Crystal	Space group	System	experiment	Theory	Volume [Å³/atom]
BaPbHf$_{2}$O$_{6}$	Pmm2	-	-	r²SCAN	14
B2NAs	P-4m2	-1.5% uniaxial strain along [001]	-	GFN1-xTB (tight binding)	9
PdPb$_{2}$	I4/mcm	pressurized to 0.5 GPa	PdPb2 (I4/mcm) at ambient pressure: volume = 22.95 Å³/atom (diffraction)	MACE-MPA-0 (machine-learned potential)	24
TaNbP$_{2}$	Pmm2	+1% [100] uniaxial strain	-	DFT-LDA	15
SnGeO$_{4}$	I4$_{1}$/a	-	-	revTPSS	11
ScInN$_{2}$	C2/m	(001) in-plane biaxial strain of +1%	-	DFT-LDA	12
TiNbAl$_{4}$	Amm2	-	-	GGA-PBE	16
ZrWC$_{2}$	P-6m2	(0001) in-plane biaxial strain of -1%	-	PET-OMat-S (machine-learned potential)	12